First-principles data

[DFT (PBE)] MgCd2STe2 (space group Imm2): formation enthalpy = -0.68 eV/atom
[DFT (PBEsol)] NaZnP (space group P4/nmm), +1.5% uniaxial strain along [001] (remark: doubtful): orientationally averaged electronic relative permittivity εr,∞ = 9.659
[hybrid DFT (HSE06)] NiAs-type chromium monotelluride, -1% [11-20] uniaxial strain: net magnetic moment μ = 2.00 μB/atom; vs lab value: unstrained CrTe (P63/mmc): saturation moment per atom = 1.25 μB (0 K)
[PET-OMat-S (machine-learned potential)] hexagonal La2O3 (space group P-3m1), +2% biaxial strain in the (0001) plane: E(ε) − E(0) = 8.275 meV atom⁻¹, average in-plane normal stress (+ tensile, − compressive) = 3.906 GPa
[DFT (PBEsol)] CdSnO2 (space group P4/nmm, No. 129), at p = 3 GPa: atomic volume = 18.7 Å^3/atom
[DFT-LDA] Ni3Sb (space group Pm-3m, No. 221) (remark: doubtful: it includes the strain energy of another functional's geometry): energy relative to the Pmmn phase = 15.09 meV atom⁻¹
[hybrid DFT (HSE06)] InGaAl2O6 (space group Cm, No. 8): calculated bandgap energy = 4.66 eV
[PET-OMat-S (machine-learned potential)] Sn2GeSi (space group Pmm2), +1.5% biaxial strain in the (001) plane: E(ε) − E(0) = 2.954 meV atom⁻¹, average in-plane normal stress (+ tensile, − compressive) = 1.128 GPa
[PET-OMat-S (machine-learned potential)] PtNiGeSi (space group P2_1, No. 4): lowest Γ-point phonon frequency excluding acoustic modes (imaginary reported as negative) = 56.45 cm⁻¹
[PBE+rVV10L] wurtzite cadmium selenide (space group P6_3mc, No. 186): atomic volume = 29.3 Å^3/atom; vs lab value: volume = 28.05 Å³/atom (diffraction)
[DFT (PBE)] manganese (space group Im-3m, No. 229) (remark: not the ground state): density = 8.344 g cm⁻³, average nearest-neighbor distance = 2.422 Å, lattice parameter a = 2.796 Å, ⟨d⟩ from the Mn site to its 8 NNs = 2.422 Å; vs lab value: Mn (I-43m): density = 7.43 g/cm³
[DFT (PBEsol)] Sn3GeS8, 2D slab, +3% uniaxial strain along the shortest lattice vector, other dimensions fixed: electron affinity (EA) = 5.65 eV